When TaO2 (P42/mnm) is measured, the band gap is 0.3 eV (film, spectroscopic ellipsometry). According to PBEsol, rutile TaO2 (P4_2/mnm) (pressure: 3 GPa) has a computed energy band gap of 0.00 eV.
According to rev-vdW-DF2, MoVSe4 (P-6m2) (-1.5% biaxial strain in the (0001) plane) has a unit-cell edge length a of 3.259 Å, a length of lattice vector c of 12.90 Å, a mass per unit volume of 6.476 g/cc, a mean nearest-neighbour (NN) spacing of 2.503 Å, a shortest Se–neighbor distance in the first coordination shell of 2.476 Å and a d_max from Se to its first coordination shell of 2.531 Å.
At the rev-vdW-DF2 level, SnGe3 (R3m) shows an average DOS within approximately ±0.2 eV of the Fermi level of 0.087 states/eV per atom.
Experiment gives unstrained YbZn2Sb2 (trigonal CaAl2Si2 type, P-3m1) a Debye temperature of 204 K (calorimetric, specific heat). According to PET-OMat-S (machine-learned potential), YbZn2Sb2 (P-3m1) (at the lattice parameters of YbMg2Sb2) (remark: doubtful: it relaxed to a cell whose proportions differ from the given one's by over 8%) has an elastic tensor component C44 of 26.64 GPa, a Poisson's ratio from the Hill-averaged bulk and shear moduli of 0.352, a polycrystalline longitudinal elastic wave velocity vl of 2.815 km s⁻¹, a vt (polycrystal) of 1.345 km s⁻¹ and a θD from the mean sound velocity of 150.2 K.